Simulation summary

BaEr2ZnO5 (Pnma) by HSE06 hybrid DFT => static relative permittivity 19.3 [lab value: static permittivity 16.3 (ceramic, at 9.9 GHz)]
BaMgF4 (Cmc21) by RPBE => static relative permittivity 13.9 [lab value: BaMgF4 (Cmc21): static permittivity 10 (film)]
LaPO₄ (P2₁/c, monoclinic) by revPBE+D3 => static relative permittivity 13.1 [lab value: static permittivity 11.1 (ceramic, at microwave frequency)]
Ba2ZnSi2O7 (C2/c) by r²SCANh => static relative permittivity 8.8 [lab value: static permittivity 8.09 (polycrystal, microwave measurement at 12.5 GHz)]
Zn2Te3O8 (C2/c) by HSEsol => static relative permittivity 15.8 [lab value: static permittivity 16.2 (polycrystal, microwave measurement)]
BaLa2ZnO5 (I4/mcm) by DFT (PBEsol) => static relative permittivity 32.9 [lab value: static permittivity 20.3 (ceramic, at microwave frequency)]
double perovskite Ba2MgWO6 (Fm-3m) by HSEsol => static relative permittivity 20.7 [lab value: static permittivity 19 (complex perovskite, at microwave frequency)]
brown phase BaNd₂CuO₅ by r²SCAN+U, with HSE06's ε∞ => static relative permittivity 20.8 [lab value: static permittivity 17.6 (ceramic, microwave frequency (GHz))]
zinc-blende AlSb by r²SCAN0 => static relative permittivity 10.5 [lab value: static permittivity 11.21 (zincblende, 300 K)]
Cu₃CdTi₄O₁₂ (Im3̄, cubic) by r²SCAN+U, with HSE06's ε∞ => static relative permittivity 128.0
cubic BaF₂ (Fm3̄m, cubic) by HSE06+D3 => static relative permittivity 7.7 [lab value: static permittivity 7.32 (292 K, 500 Hz to 100 GHz)]
CuN3 (I41/a) by B3LYP => static relative permittivity 3.3 [lab value: static permittivity 9.3]
EuWO₄ (I4₁/a, tetragonal) by PBEsol+U (remark: on the crystal relaxed again in that) => static relative permittivity 11.2 [lab value: static permittivity 7.3 (scheelite type, at 450 kHz)]
BaSm₂ZnO₅ (Pnma, orthorhombic) by r2SCAN meta-GGA => static relative permittivity 21.5 [lab value: static permittivity 19.5 (ceramic, microwave frequency)]
sphalerite ZnSe by revPBE+D3 => static relative permittivity 9.8 [lab value: static permittivity 8.8 (extrapolated to 0 K, capacitance)]
rock-salt SrO (Fm3̄m, cubic) by PBE+D3 => static relative permittivity 19.0 [lab value: static permittivity 13.3 (cubic)]